DFT results

Compound; Symmetry; System; expt.; Functional; Remark; Result
Mg₃SiO₄F₂; Pnma; -; -; DFT-r2SCAN; -; bulk elastic modulus 122 GPa
BaCaPb; Pnma; -; -; rev-vdW-DF2; -; formation energy -0.65 eV atom⁻¹
Sc₂Ni₆B; Fm-3m; (311) facet; -; DFT-r2SCAN; -; work function φ 4.08 eV
Hf₆RuGa₂; P-62m; -; -; DFT-r2SCAN; -; average volume per atom 19.6 Å3/atom
Ca₄Al₆O₁₂S; I-43m; (110) facet; -; DFT-r2SCAN; -; valence band maximum below the vacuum level 4.81 eV
Ba₃Zr₂S₇; I4/mmm; -; -; r2SCAN+rVV10; -; net magnetization 0.00 μB/atom
KPN₂; I-42d; -; -; DFT-r2SCAN; -; "shear modulus 66 GPa; Young modulus 174 GPa"
MgScCrS4; Imma; -; -; DFT-r2SCAN; -; net magnetization 0.00 μB/atom
GaS; R-3m; -; GaS (3-layer polytype, R-3m): band gap = 2.55 eV (film, room-temperature photoluminescence); HSE06, with r2SCAN's spin-orbit correction; -; computed bandgap of the PV cell absorber 2.41 eV
CuGa₂AsTe₂; I-4m2; -; -; DFT-HSE06; -; "computed minimum direct energy gap 0.94 eV; computed band-gap energy (incl. SOC) 0.75 eV"
AgCrS₂; R3m; -; -; DFT-r2SCAN; -; "volumetric mass density 5.07 g/cm^3; energy above the lowest-energy combination of other phases 13 meV per atom; energy of cohesion 3.80 eV atom⁻¹"
Ca₄MgO₅; C2/m; -; -; DFT-r2SCAN; -; bulk elastic modulus 121 GPa
Al₂SbAs; I-42d; -; -; vdW-DF-cx; -; net magnetization 0.00 μB/atom
ZnIn2Se4; I-4; -; -; AFQMC on cohesion (with the RPA's size correction); -; "AFQMC cohesive energy 3.176 eV atom⁻¹; relative correlation contribution to the cohesive energy 43 %"
Ba₂O(SO₄); I4/mcm; (211) facet; -; DFT-r2SCAN; perhaps lowered by a distortion; γ_surf 0.26 J/m2
PbIn₂O₅; Cmcm; (100) facet; -; r2SCAN+rVV10; -; γ_surf 0.95 J/m2
MgBe₂N₂; P-3m1; -; -; diffusion Monte Carlo on cohesion (with LDA's fixed nodes); -; cohesive energy E_coh from diffusion quantum Monte Carlo 4.79 eV atom⁻¹
Y3Cu; Pnma; -; -; DFT-r2SCAN; -; "shear modulus 21 GPa; Young modulus 55 GPa"
Co₅Ge₃; C2/c; -; -; DFT-r2SCAN; -; average volume per atom 12.1 Å3/atom
Zr5S2; C2/c; (20-1) surface; -; DFT-r2SCAN; -; work function φ 3.63 eV
LiNb₂O₅; Cmcm; (021) facet; -; DFT-r2SCAN; -; work function φ 2.25 eV
LuVO₃; Pnma; -; -; PBEsol+DMFT at 600 K, paramagnetic; -; "largest instantaneous local magnetic moment along one axis from DMFT 2.14 μB; maximum persistent local moment μ_loc (one Cartesian component, paramagnetic DMFT) 1.92 μB; computed energy gap of the paramagnetic state from dynamical mean-field theory 0.95 eV"
YPt₂In; P6₃/mmc; -; -; r2SCAN+rVV10; -; "shear modulus 42 GPa; Young modulus 115 GPa"
InSnF₃; Cm; -; -; r2SCAN+rVV10; -; average volume per atom 19.2 Å3/atom